Formula & Space group & lab value & Functional & Cell volume per atom [Å³/atom] \\
\hline
Ba5PrCoHf5O18 & R3 & - & r2SCAN+rVV10 & 14 \\
NiF₂ & Pbcn & NiF2 (P42/mnm): volume 11.11 Å³/atom (diffraction) & HSE & 11 \\
Cu2CdTiSe4 & I-42m & - & HSE & 24 \\
SrAlSiN₃ & Cc & - & r2SCAN+rVV10 & 12 \\